DFT results

* BaLaCo₂O₆ (#123), under biaxial strain of -2% in the (001) plane: GGA-PBEsol strain normal to the (001) plane 2.691 %
* Pd₂HgAg (#12), under biaxial strain of -1% in the (010) plane: r²SCAN volume 17 Å³/atom
* TaSnS₃Se (#156): PBE+D3(BJ) energy of formation -0.6 eV/atom
* 4H-Au (#194): GGA-PBE density of states at the Fermi level 0.292 states/eV per atom
* Ba2AlVO6 (Pmm2): GGA-PBEsol (remark: doubtful) mean electron mass 0.98 m_e
* epsilon-CoSi: r²SCAN volume 11 Å³/atom
* ordered ZnS₀.₅Te₀.₅ (#156), under biaxial strain of -0.75% in the (112̄0) plane: GGA-PBEsol energy relative to the unstrained cell 1.045 meV/atom, mean in-plane stress, positive in tension -0.845 GPa
* TaZr₂C₂Si (#156): PET-OMat-S (machine-learned potential) bulk modulus 185 GPa
* vacancy-ordered double perovskite Cs2PtCl6 (Fm-3m): GW (G0W0@PBE) calculated smallest direct gap 4.368 eV; vs expt.: optical gap 2.16 eV (powder)
* ZnO (#194): PBE+D3(BJ) volume 14 Å³/atom; vs expt.: ZnO (P63mc): volume 11.80 Å³/atom (diffraction)
* α-Co₂Si: GGA-PBEsol density of states within about 0.4 eV of the Fermi level 0.966 states/eV per atom, spin polarisation near the Fermi level -5.13 %, largest spin moment on one atom 0.297 μB
* InP3O9 (Cc), +1.6% biaxial strain in the (001) plane, other dimensions held: PBE+D3(BJ) (remark: doubtful) hole mass (harmonic mean over directions) 7.416 m_e
* InLiS (#123): WC volume 21 Å³/atom
* LiIr₂Tl (#194), cell parameters taken from LiCo₂Tl: GGA-PBEsol density of states within about 0.2 eV of the Fermi level 0.817 states/eV per atom
* BaSi (#63), under 1.5 GPa: r²SCAN volume 31 Å³/atom; vs expt.: BaSi (Cmcm) at ambient pressure: volume 30.97 Å³/atom (diffraction)
* Mo4S7Se (P3m1), at 1 GPa: optB88-vdW mean electron mass 0.63 m_e